* rocksalt CTi: DFT (PBEsol) volume 9.9 Å³/atom [experimental value: volume 10.13 Å³/atom (diffraction)]
* ordered PbZr0.5Ti0.5O3 (space group P4/mmm): DFT (PBE) volume 13.6 Å³/atom
* Cs3BrI2 (space group P4/mmm): DFT-LDA volume 40.9 Å³/atom
* pyrargyrite (Ag3S3Sb), -1.2% biaxial strain in the (0001) plane: DFT-LDA volume 20.4 Å³/atom [experimental value: unstrained Ag3S3Sb (R3c): volume 21.94 Å³/atom (diffraction)]
* ordered Ge0.125Si0.875 (space group Pm), +2.4% uniaxial strain along [001]: PET-MAD-S 1.6 (machine-learned potential) volume 20.8 Å³/atom
* FeSi-type AlPt, at 8 GPa: r2SCAN meta-GGA volume 14.0 Å³/atom
* AlGa2N6Sc3 (space group Cm), at 8 GPa: PET-OMat-S (machine-learned potential) volume 12.0 Å³/atom
* In2GaAlN4 (space group Pm), -1% uniaxial strain along [001]: PET-MAD-S 1.6 (machine-learned potential) volume 13.1 Å³/atom
* Co3Mo2Ni3 (space group Pmmm): PET-OMat-S (machine-learned potential) volume 11.7 Å³/atom
* ordered Ba0.5Sr0.5HfO3 (space group P4/mmm), +1% uniaxial strain along [110]: PET-OMAD-S+D3(BJ) (machine-learned potential) volume 13.9 Å³/atom
* CGe4PbSi4 (space group Imm2): MACE-MPA-0 (machine-learned potential) volume 21.0 Å³/atom
* AgInO (space group Cmme): MACE-MPA-0 (machine-learned potential) volume 20.3 Å³/atom